First-principles data

PBEsol run on ordered Zn0.5Hg0.5Se0.5Te0.5 in Pmm2, No. 25 finished: volume = 28.3 Å³/atom
PBEsol run on ordered MgPbP1.5As0.5 in C2, No. 5 finished: volume = 26.9 Å³/atom
r²SCAN run on ordered CuCdS0.5Se1.5 in Cmmm, No. 65 finished: volume = 19.7 Å³/atom
rev-vdW-DF2 run on CBrN in Imm2, No. 44 finished: volume = 23.8 Å³/atom
TM run on Pd3Cd7 in Im-3m finished: volume = 20.4 Å³/atom
PBEsol run on Pd2AuIn in P4/mmm, No. 123 finished: volume = 16.3 Å³/atom
PBEsol run on Sn6C5Si5 in P3m1, No. 156 finished: volume = 18.0 Å³/atom
PBEsol run on ordered Ba0.25Ca0.75S in Cmmm, No. 65, ordered variant in Imma finished: volume = 24.9 Å³/atom
MACE-MPA-0 (machine-learned potential) run on rocksalt YN in Fm-3m, No. 225, -0.75% uniaxial deformation along [001] finished: volume = 14.8 Å³/atom; vs measured: unstrained YN (Fm-3m): volume = 14.65 Å³/atom (diffraction)
rev-vdW-DF2 run on CaLaY2Te4 in P2/m, No. 10, -0.8% uniaxial deformation along [001] finished: volume = 31.0 Å³/atom
CHGNet 0.3.0 (machine-learned potential) run on MnPtPdSi in F-43m, No. 216, under 4 GPa pressure finished: volume = 14.3 Å³/atom
HSE06+D3 run on C6H10O6 in C2, at 4 GPa finished: volume = 7.6 Å³/atom; vs measured: C6H10O6 (C2) at ambient pressure: volume = 9.23 Å³/atom (296 K, diffraction)
r²SCAN run on V2MoO8 in C2/m, No. 12 finished: volume = 12.5 Å³/atom; vs measured: V2MoO8 (Cmm2): volume = 13.18 Å³/atom (diffraction)
MACE-MPA-0 (machine-learned potential) run on MgGa2O4 in Cmce finished: volume = 11.3 Å³/atom
PBEsol run on TiTaCo3Ni in R3m finished: volume = 12.0 Å³/atom
SevenNet-0 (machine-learned potential) run on Y3AgPd2Si2Ge in Amm2, No. 38, +2% uniaxial deformation along [100] finished: volume = 19.7 Å³/atom
rev-vdW-DF2 run on SiSe in Fm-3m, No. 225 finished: volume = 20.4 Å³/atom
vdW-DF2 run on RbNaRuF6 in P312, No. 149 finished: volume = 18.9 Å³/atom
r2SCAN+D3(BJ)-ATM run on Chevrel-phase Mo3Te4, -2% uniaxial deformation along [0001] finished: volume = 25.6 Å³/atom; vs measured: unstrained Mo3Te4 (R-3): volume = 24.94 Å³/atom (293 K, diffraction)
PBEsol run on PtZn7 in Fm-3m, No. 225, (110) biaxial strain, ε = +0.5% (remark: doubtful: the k-mesh, or the interpolation on it, may be too coarse) finished: volume = 13.9 Å³/atom
PBEsol run on InAl5SbAs5 in P3m1, No. 156, under 1 GPa pressure finished: volume = 24.4 Å³/atom
PBEsol run on PbHgZnTe3 in I4mm, at 1 GPa finished: volume = 27.2 Å³/atom
HSE06 run on Hg3Zn3SSe5 in P3m1, No. 156 finished: volume = 25.7 Å³/atom
PBEsol run on CaNaAuGeS4 in C2, No. 5, (010) biaxial strain, ε = -4.5% finished: volume = 21.8 Å³/atom
HSE06 run on ordered Hf0.5Ti0.5Rh3 in P4/mmm, No. 123, (001) biaxial strain, ε = -1.2% finished: volume = 14.1 Å³/atom
PBEsol run on La2NiSb in Pnma, No. 62, -2% uniaxial deformation along [001] finished: volume = 26.3 Å³/atom
MACE-MPA-0 (machine-learned potential) run on Ba3Ga4Ge2 in C2/m, No. 12, (001) biaxial strain, ε = -1.5% finished: volume = 27.6 Å³/atom
PET-MAD-S 1.6 (machine-learned potential) run on CsBiSe2 in R3m, No. 160 finished: volume = 34.4 Å³/atom
PBEsol run on Cr3Hf2Ta3C8 in P2/m finished: volume = 10.3 Å³/atom
HSE06+D3 run on C5H10N10O2 in P-1, No. 2, under 2 GPa pressure finished: volume = 9.2 Å³/atom; vs measured: C5H10N10O2 (P-1) at ambient pressure: volume = 10.41 Å³/atom (100 K, diffraction)
MACE-MPA-0 (machine-learned potential) run on NiPdZn10 in Imm2, No. 44, +0.75% uniaxial deformation along [010] finished: volume = 14.0 Å³/atom
PET-MAD-S 1.6+D3(BJ) (machine-learned potential) run on CGa4F6O in R3m, No. 160, under 1 GPa pressure finished: volume = 17.0 Å³/atom